DFT results

r²SCAN predicts that Cu$_{2}$MnSn (space group Cmcm, No. 63) (-2.25% equibiaxial strain in (100)) has a volume per atom of 14.7 A^3/atom. As measured, unstrained Cu2MnSn (Fm-3m) has a volume of 14.72 Å³/atom (diffraction).
r²SCAN predicts that LiBaH3 (space group Pm-3m) has a G$_{Hill}$ of 40.58 GPa, a modulus of elasticity (Hill average) of 90.38 GPa, an elastic modulus C$_{11}$ of 88.54 GPa, an elastic modulus C$_{12}$ of 14.21 GPa and an elastic modulus C$_{44}$ of 43.03 GPa.
GGA-PBEsol predicts that BaCuGaH$_{6}$ (space group F-43m, No. 216) has a calculated density of 4.500 g cm⁻³, an average distance from each atom to its closest neighbor of 1.911 Å and a unit-cell edge length a of 7.419 Å.
GGA-PBE predicts that NbRuO$_{4}$ (space group P2$_{1}$/c, No. 14) (under 4 GPa) has a net spin moment of 0.14 μB/atom.
DFT-LDA gives Ge8SSe7 (space group Cm) (-2.25% uniaxial strain along [010], other dimensions held) (remark: doubtful) a directionally averaged hole effective mass (harmonic mean) of 0.361 m0.
TPSS predicts that TiTa$_{2}$NbO$_{8}$ (space group Immm, No. 71) (under 4 GPa) has a DOS near E$_{F}$ (about ±0.4 eV) of 0.506 states/eV per atom.
GGA-PBE gives wurtzite CdTe (space group P63mc) an enthalpy of formation of -0.46 eV per atom. When CdTe (zincblende, F-43m) is measured, the formation enthalpy is -22.1 kcal/mol, or -0.479 eV/atom.
GGA-PBEsol predicts that NiRu (space group P4/mmm, No. 123) has a DOS near E$_{F}$ (about ±0.2 eV) of 1.305 states/eV per atom and a ⟨v$_{F}$⟩ of 3.895 10⁵ m/s.
rev-vdW-DF2 gives Zn$_{3}$H$_{4}$O$_{5}$ (space group P-3m1, No. 164) a volume per atom of 8.6 A^3/atom.
LAK gives MnSe$_{2}$O$_{6}$ (space group P2$_{1}$/c, No. 14) (-1.5% [001] uniaxial strain) a net spin moment of 0.33 μB/atom.
GFN1-xTB (tight binding) predicts that hcp Ru (space group P63/mmc) (+1.5% biaxial strain in the (10-10) plane) has a volume per atom of 14.4 A^3/atom. Measurements on unstrained Ru (P63/mmc) find a volume of 13.57 Å³/atom (diffraction).
PET-OMAD-S (machine-learned potential) predicts that germanium(II) sulfide (space group R3m, No. 160) (remark: doubtful: it includes the strain energy of another functional's geometry) has an enthalpy of formation of -0.28 eV per atom. In the lab, GeS (orthorhombic, Pnma) shows a formation enthalpy of -69 kJ/mol.
RPBE predicts that a two-dimensional crystal of vanadium(IV) sulfide (fixed TaS$_{2}$ cell) has a largest atomic spin magnetic moment of 0.943 μ_B.
GGA-PBEsol predicts that NaInCu$_{2}$O$_{4}$ (space group Amm2, No. 38) has a volume per atom of 11.7 A^3/atom.
LAK gives La$_{2}$LuAlO$_{6}$ (space group C2/m, No. 12) a calculated direct band gap of 4.499 eV.
PET-MAD-S 1.6 (machine-learned potential) gives SbBiO$_{4}$ (space group Cmcm, No. 63) a volume per atom of 13.7 A^3/atom. Experiment gives SbBiO4 (C2/c) a volume of 12.86 Å³/atom (293 K, diffraction).
EAM (force field) predicts that Fe$_{4}$Co (space group R-3m, No. 166) has a volume per atom of 11.6 A^3/atom.
HSEsol predicts that chalcopyrite lithium selenogallate has a calculated electronic band gap of 3.12 eV. Experimentally, LiGaSe2 (I-42d) has a band gap of 3.4 eV (powder, optical band gap).
PBE+D3(BJ) gives AgLiClBr (space group P3m1, No. 156) (+3% equibiaxial strain in (10-10)) a strain energy per atom of 3.540 meV atom⁻¹ and a direction-averaged in-plane stress σ$_{ip}$ (positive for tension) of 0.795 GPa.
GGA-PBE predicts that CuFeP (space group P-62m, No. 189) (under 4 GPa) has a net spin moment of 0.61 μB/atom.
optB88-vdW predicts that Hf$_{2}$TiS$_{6}$ (space group P-3m1, No. 164) (+0.8% equibiaxial strain in (0001)) has an electron effective mass of 0.93 m0.
LAK gives Nb2CuAl (space group Pmmm) (+0.5% biaxial strain in the (001) plane) a DOS near E$_{F}$ (about ±0.2 eV) of 0.563 states/eV per atom.
DFT-LDA gives PbSn$_{4}$Te$_{5}$ (space group I4/mmm, No. 139) a volume per atom of 31.2 A^3/atom.
GGA-PBE gives PdNi3Ge4 (space group Pm) (-0.75% uniaxial strain along [001]) a DOS near E$_{F}$ (about ±0.2 eV) of 0.324 states/eV per atom, a strain energy per atom of 0.264 meV atom⁻¹ and a uniaxial stress σ (positive in tension) of -0.836 GPa.
GGA-PBEsol predicts that GaBP$_{2}$ (space group R3m, No. 160) (-1.5% equibiaxial strain in (0001)) has a lowest q = 0 optical phonon frequency ν$_{opt}$ (minus sign if imaginary) of 122.4 cm^-1.
PW91 predicts that CaPbTi2O6 (space group P4/mmm) (remark: doubtful: it includes the strain energy of another functional's geometry) has an enthalpy of formation of -2.71 eV per atom.
PBE+U gives lead zirconate titanate 50/50 (space group Pmm2, No. 25) (remark: doubtful) a directionally averaged hole effective mass (harmonic mean) of 0.581 m0.
DFT-LDA predicts that Sc$_{3}$In$_{2}$Al$_{3}$N$_{8}$ (space group Cm, No. 8) (Cm ordering, 67% unlike pairs) has a directionally averaged hole effective mass (harmonic mean) of 0.601 m0.
PET-OMat-S (machine-learned potential) predicts that AlSc$_{2}$N$_{3}$ (space group Immm, No. 71) has a volume per atom of 10.6 A^3/atom.
r²SCAN+D3(BJ) predicts that zinc blende aluminium nitride (fixed GaN cell) has an electron effective mass of 0.38 m0.
GGA-PBE predicts that SnSi$_{2}$CGe$_{2}$ (space group Imm2, No. 44) (+3.6% equibiaxial strain in (100)) has a DOS near E$_{F}$ (about ±0.2 eV) of 0.043 states/eV per atom, a strain energy per atom of 30.56 meV atom⁻¹ and a direction-averaged in-plane stress σ$_{ip}$ (positive for tension) of 6.574 GPa.
r²SCAN gives Ga7BP8 (space group Pm) a lowest q = 0 optical phonon frequency ν$_{opt}$ (minus sign if imaginary) of 85.88 cm^-1.